Computed values

crystal & space group & case & theory & remark & highest optical phonon frequency at Γ [1/cm] & measured \\
\hline
InAl$_3$P$_4$ & No. 121 & - & DFT (PBEsol) & without LO-TO splitting & 443 & - \\
TaPt8 & I4/mmm & +1.6% uniaxial strain along [100] & GFN1-xTB (tight binding) & without LO-TO splitting & 155 & - \\
monoclinic digallium trisulfide & No. 9 & uniaxial strain ε = -1.5% along [010] & DFT (PBEsol) & without LO-TO splitting & 395 & unstrained Ga2S3 (Cc): highest zone-centre phonon = 407 cm⁻¹ (powder, Raman scattering) \\
HgZn3O4 & P-4m2 & - & MACE-MPA-0 (machine-learned potential) & without LO-TO splitting & 493 & - \\
monoclinic scandium(III) oxide & - & uniaxial strain ε = -0.75% along [001] & r2SCAN meta-GGA & without LO-TO splitting & 692 & unstrained Sc2O3 (Ia-3): highest zone-centre phonon = 669 cm⁻¹ (powder, Raman) \\
LiCaBO$_3$ (lithium calcium borate) & No. 2 & - & MACE-MPA-0+D3(BJ) (machine-learned potential) & without LO-TO splitting & 1222 & - \\
Cr2Ir & Cmcm & - & PET-OMat-S (machine-learned potential) & without LO-TO splitting & 266 & - \\
ZnSiAs2 & R3m & +2% biaxial strain in the (11-20) plane & PET-MAD-S 1.6 (machine-learned potential) & without LO-TO splitting & 434 & - \\
rhombohedral RbK2ScCl6 & R-3 & +1% uniaxial strain along [11-20] & r2SCAN+D3(BJ) & without LO-TO splitting & 290 & - \\
WMoS4 & R3m & - & r2SCAN+rVV10 & without LO-TO splitting & 472 & - \\
MgCd$_2$Zn$_2$O$_5$ & No. 160 & (10-10) biaxial strain, ε = +1% & r2SCAN meta-GGA & without LO-TO splitting & 621 & - \\
LaZnPO & No. 166 & - & HSE06 hybrid DFT & without LO-TO splitting & 428 & - \\
CoNi$_2$Al & No. 166 & - & r2SCAN meta-GGA & without LO-TO splitting & 353 & - \\
K2MgCdP2 & P-4m2 & - & DFT (PBEsol) & without LO-TO splitting & 302 & - \\
beta-Cu2HgI4 & I-42m & -3% uniaxial strain along [001] & DFT (PBEsol) & without LO-TO splitting & 147 & - \\
CrB4 & Immm & +1.6% uniaxial strain along [100] & DFT (PBEsol) & without LO-TO splitting & 955 & - \\
rutile-type zirconium oxide & - & (001) biaxial strain, ε = +3% & DFT (PBEsol) & without LO-TO splitting & 718 & unstrained ZrO2 (monoclinic, P21/c): highest zone-centre phonon = 753 cm⁻¹ (powder, Raman spectroscopy) \\
Al$_4$PAs$_3$ & No. 160 & at 2 GPa & r2SCAN meta-GGA & without LO-TO splitting & 453 & - \\
Zr$_3$Sn & No. 221 & - & SevenNet-l3i5 (machine-learned potential) & without LO-TO splitting & 145 & - \\
BiSBr (bismuth thiobromide) & No. 186 & - & rev-vdW-DF2 & without LO-TO splitting & 255 & BiSBr (Pnma): highest zone-centre phonon = 287 cm⁻¹ (at room temperature, by Raman spectroscopy, on crystals) \\
KBrCl2 & P63/mmc & - & DFT-LDA & without LO-TO splitting & 318 & - \\
SnSi$_3$ & No. 8 & (001) biaxial strain, ε = +1.5% & r2SCAN meta-GGA & without LO-TO splitting & 474 & - \\
LiZn$_2$ScSe$_4$ & No. 121 & in the LiZn$_2$GaSe$_4$ lattice & HSE06 hybrid DFT & without LO-TO splitting & 389 & - \\
Ga4PAs2Sb & R3m & - & DFT (PBEsol) & without LO-TO splitting & 352 & - \\
HfAg$_2$Zn & No. 225 & - & rVV10 & without LO-TO splitting & 146 & - \\
MnAu$_5$ & No. 189 & - & HSE06 hybrid DFT & without LO-TO splitting & 162 & - \\
LuOsSi$_3$ & No. 107 & - & DFT (PBEsol) & without LO-TO splitting & 444 & - \\
γ''-NbNi3 & I4/mmm & -0.5% uniaxial strain along [110] & DFT (PBEsol) & without LO-TO splitting & 251 & - \\
Ra$_2$AuInO$_4$ & No. 123 & (110) biaxial strain, ε = -0.75% & PET-MAD-S 1.6 (machine-learned potential) & without LO-TO splitting & 600 & - \\
LiYAuAl & No. 216 & - & DFT (PBEsol) & without LO-TO splitting & 340 & - \\
Li$_2$O (dilithium oxide) & No. 225 & uniaxial strain ε = +1.5% along [111] & DFT (PBEsol) & without LO-TO splitting & 534 & unstrained Li2O (antifluorite, Fm-3m): highest zone-centre phonon = 520 cm⁻¹ (powder, Raman spectroscopy) \\
ZrNb$_3$C$_4$ & No. 221 & - & SevenNet-0 (machine-learned potential) & without LO-TO splitting & 571 & - \\